First-principles data

Task: estimate the HSE06 hybrid DFT result for magnesium mercury oxide (Mg2HgO3) (space group R-3m).
Answer: effective mass of electrons 0.38 mₑ

Q: What does GGA-PBEsol give for lanthanum indium selenide (LaInSe2) (space group Pmn21)?
A: The effective mass of electrons is 0.50 mₑ.

Task: estimate the DFT-LDA result for RbMgBi (space group P4/nmm).
Answer: effective mass of electrons 0.06 mₑ

Task: estimate the PBEsol+D3(BJ) result for cesium sodium phosphide (CsNa2P) (space group Pmmn).
Answer: lowest zone-center optical phonon frequency (negative if imaginary) 47.29 1/cm

Task: estimate the vdW-DF3-opt2 result for B7AlN4P4 (space group P3m1).
Answer: theoretical energy gap 0.00 eV

Task: estimate the GGA-PBEsol result for cesium lithium tungsten fluoride (Cs2LiWF6) (space group Fm-3m).
Answer: cell volume per atom 15.7 A^3/atom

Q: What does r2SCAN meta-GGA give for calcium vanadium oxide (CaV2O6) (space group C2/m) (remark: without LO-TO splitting)?
A: The top zone-centre optical mode is 1001 1/cm.
Experiment gives it a highest zone-centre phonon of 958 cm⁻¹ (powder, Raman spectroscopy).

Task: estimate the SCAN+rVV10 result for 2H-SnS2 (space group P-3m1) (+1.2% shear deformation between [0001] and [11-20]).
Answer: ΔE vs. the undeformed cell 0.093 meV per atom and τ 0.123 GPa

Task: estimate the PBEsol+DMFT result for Y2Rh3Zn (space group R-3m).
Answer: theoretical energy gap 0.00 eV

Task: estimate the GGA-PBEsol result for GaAl5N5As (space group R3).
Answer: effective mass of electrons 0.22 mₑ

Task: estimate the HSE06 hybrid DFT result for inverse Heusler Mn2CoSi (space group F-43m) (remark: doubtful).
Answer: formation energy per atom -0.08 eV per atom

Q: What does SevenNet-0 (machine-learned potential) give for Cu2LuLaO2S2 (space group P4mm)?
A: The cell volume per atom is 15.8 A^3/atom.

Task: estimate the r2SCAN meta-GGA result for the Au-Ag-Al compound Au2AgAl (space group P4/mmm) (lattice parameters set to Au2AgZn values).
Answer: phonon-induced electrical resistivity parallel to the basal plane at room temperature 5.981 μΩ cm, c-axis resistivity due to electron-phonon scattering at room temperature 7.008 μΩ cm, electron-phonon coupling constant λ 0.332 and electronic mean free path ℓ at room temperature 17.13 nm

Q: What does PET-MAD-S 1.6 (machine-learned potential) give for Ge2STe (space group Cm) (biaxially strained by -1% in the (001) plane) (remark: doubtful: it relaxed to a cell whose proportions differ from the given one's by over 8%)?
A: The cell volume per atom is 24.6 A^3/atom.

Q: What does optB86b-vdW give for yttrium indium nitride (YIn4N5) (space group I-4m2)?
A: The DOS near EF (about ±0.2 eV) is 0.040 states/eV per atom.

Task: estimate the optB88-vdW result for titanium zirconium vanadium selenide (TiZrVSe6) (space group R3) (lattice parameters set to TiZrSnSe6 values).
Answer: magnetization M 0.13 μ_B/atom

Task: estimate the r2SCAN meta-GGA result for barium tin zirconium oxide (BaSnZr2O6) (space group Imm2).
Answer: mass per unit volume 6.009 g/cc, average nearest-neighbor distance ⟨dNN⟩ 2.127 Å, lattice constant a 5.921 Å, cell parameter along the b axis 8.271 Å, c-axis length 6.032 Å and mean distance between the tin site and the 5 closest atoms 2.410 Å

Task: estimate the SevenNet-0 (machine-learned potential) result for ScGa2AsS3 (space group Cm).
Answer: G_VRH 11.94 GPa, isotropic Young's modulus in the Voigt–Reuss–Hill (VRH) scheme 31.41 GPa, Poisson's ratio from the Hill-averaged bulk and shear moduli 0.315, polycrystalline longitudinal sound velocity 3.621 km s⁻¹, polycrystalline shear wave velocity 1.882 km s⁻¹ and Debye temperature (elastic) 214.4 K

Task: estimate the GGA-PBEsol result for cesium rubidium palladium telluride (CsRb3Pd2Te4) (space group C2).
Answer: incompressibility 23 GPa

Q: What does r2SCAN meta-GGA give for CsLiSnF6 (space group P312)?
A: The mass per unit volume is 3.767 g/cc, the average nearest-neighbor distance ⟨dNN⟩ is 2.098 Å, the lattice constant a is 5.370 Å, the c-axis length is 6.577 Å and the mean distance between the tin site and the 6 closest atoms is 1.977 Å.

Q: What does DFT-LDA give for Zr3Co6Al2In (space group Immm)?
A: The magnetization M is 0.21 μ_B/atom.

Task: estimate the HSE06 hybrid DFT result for magnesium zinc tin oxide (MgZnSn2O6) (space group R3).
Answer: lowest zone-center optical phonon frequency (negative if imaginary) 126.5 1/cm

Q: What does GGA-PBEsol give for the Mg-Zr-Ru-Cu compound MgZrRuCu (space group P4mm)?
A: The formation energy per atom is -0.20 eV per atom.

Q: What does rVV10 give for Mo2TaS5Se (space group P3m1)?
A: The lowest zone-center optical phonon frequency (negative if imaginary) is 21.14 1/cm.

Task: estimate the HSE06 hybrid DFT result for NaSnP (space group P3m1).
Answer: theoretical energy gap 1.14 eV
Experiment gives NaSnP (P63mc) a band gap of 0.95 eV (powder, diffuse reflectance).

Q: What does GGA-PBEsol give for Zr2NbIr (space group Ama2)?
A: The lowest zone-center optical phonon frequency (negative if imaginary) is 104.3 1/cm, the electron-phonon coupling constant λ is 0.703 and the electronic mean free path ℓ at room temperature is 2.200 nm.

Task: estimate the GGA-PBEsol result for the Mg-Co-Ga compound Mg2Co3Ga (space group R-3m).
Answer: elastic modulus C13 69.63 GPa, elastic modulus C33 212.5 GPa, elastic modulus C44 61.31 GPa, largest atomic spin magnetic moment 1.288 μ_B, Poisson's ratio from the Hill-averaged bulk and shear moduli 0.284 and polycrystalline longitudinal sound velocity 5.860 km s⁻¹

Task: estimate the mBEEF result for hafnium yttrium boride (HfYB4) (space group Pmmm).
Answer: DOS near EF (about ±0.2 eV) 0.183 states/eV per atom

Q: What does GGA-PBEsol give for BaSrMgMoO6 (space group F-43m)?
A: The formation energy per atom is -2.73 eV per atom.

Task: estimate the v2-sregTM result for SrAg2GeS4 (space group I222).
Answer: directionally averaged hole effective mass (harmonic mean) 0.443 mₑ

Task: estimate the DFT-LDA result for HgAg2GeSe2Te2 (space group Fmm2).
Answer: cell volume per atom 27.9 A^3/atom

Q: What does r2SCAN meta-GGA give for BeCd3S2Se2 (space group R3m) (+1% biaxial strain in the (10-10) plane) (remark: without LO-TO splitting)?
A: The top zone-centre optical mode is 584 1/cm.